WSnS4 (P3m1) by rev-vdW-DF2 -> volume 20.5 Å³/atom
A15 Nb3Sn (Pm-3n), at 6 GPa by r²SCAN -> volume 18.0 Å³/atom; vs expt.: Nb3Sn (Pm-3n) at ambient pressure: volume 18.42 Å³/atom (diffraction)
orthorhombic ordered PbTe0.5S0.5 (Imma, no. 74) by PET-MAD-S 1.6 (machine-learned potential) -> volume 31.1 Å³/atom
trigonal IMgSbZn (P3m1, no. 156) by SevenNet-0 (machine-learned potential) (remark: doubtful: it relaxed to a cell whose proportions differ from the given one's by over 8%) -> volume 34.9 Å³/atom